First-principles data

GeHfN2O [Cm, no. 8] by LAK -> volume 17.8 A^3/atom
AgAlO2 [Pna21, no. 33], ε_biax = -1.2% in the (001) plane by GGA-PBEsol (remark: doubtful) -> total (electronic + ionic) dielectric constant 9.7
Al4N3As [P3m1, no. 156], external pressure of 3 GPa by PET-OMAD-S (machine-learned potential) -> volume 12.7 A^3/atom
calcite-type MgCO3, ε_biax = -0.75% in the (0001) plane by WC -> electron effective mass 1.21 m0
BaCuAgGeS3Se [P1, no. 1] by WC -> calculated direct band gap 0.803 eV
AuPbCl3 [Pm, no. 6], fixed AgPbCl3 cell by GGA-PBEsol -> calculated direct band gap 3.249 eV
ordered Ba0.5Ca0.5BiO2I [Amm2, no. 38], under biaxial strain of +3% in the (001) plane, other dimensions fixed by r²SCAN (remark: without LO-TO splitting) -> highest-frequency Γ mode without LO–TO splitting 511 cm-1
Zr3Te2S2Se2 [Cm] by r2SCAN+rVV10 -> density of states N(E) averaged over approximately E_F ± 0.4 eV 0.191 states/eV per atom, highest zone-center phonon frequency of the computed cell 299.6 cm-1
ordered Cd0.75Zn0.25Se [I-42m, no. 121] by optPBE-vdW -> formation energy -0.63 eV atom⁻¹
WC-type MoP, [11-20], [0001] shear strain component = +2.4% by optB88-vdW -> lowest optical phonon frequency at Γ (imaginary shown as negative) 364.3 cm-1
Sc2PbS4 [R-3m, no. 166] by BEEF-vdW -> lowest optical phonon frequency at Γ (imaginary shown as negative) 15.11 cm-1
Pd3PtIn4 [Pm, no. 6] by r²SCAN -> D_calc 11.07 g/cc, average nearest-neighbour interatomic distance 2.757 Å, lattice constant a 5.537 Å, b-axis lattice constant 4.472 Å, c-axis length 5.899 Å, conventional unit-cell parameter β 90.67 °
Te4O4Se3S [Cm] by r2SCAN+D3(BJ) -> D_calc 5.763 g/cc, average nearest-neighbour interatomic distance 2.150 Å, lattice constant a 8.581 Å, b-axis lattice constant 7.335 Å, c-axis length 8.453 Å, conventional unit-cell parameter β 114.0 °
A15 Nb3Si [Pm-3n], +1% biaxial strain in the (001) plane by PBEsol+DMFT -> largest persistent d-electron local moment in the paramagnet 0.162 Bohr magnetons, instantaneous d-shell moment (maximum over sites) 1.730 Bohr magnetons, mass enhancement m*/m 1.115
FeNi3 [I4/mmm, no. 139] by GGA-PBEsol -> density of states N(E) averaged over approximately E_F ± 0.4 eV 0.994 states/eV per atom, electron spin polarization in an energy window around E_F -50.42 %, highest zone-center phonon frequency of the computed cell 282.8 cm-1, maximum local spin moment 2.780 Bohr magnetons [observed: FeNi3 (Pm-3m): ordered moment 2.75 μB (for Fe, neutron diffraction)]
YNaSSe [Cmm2], on the lattice of YAgSSe by HSE -> calculated direct band gap 2.870 eV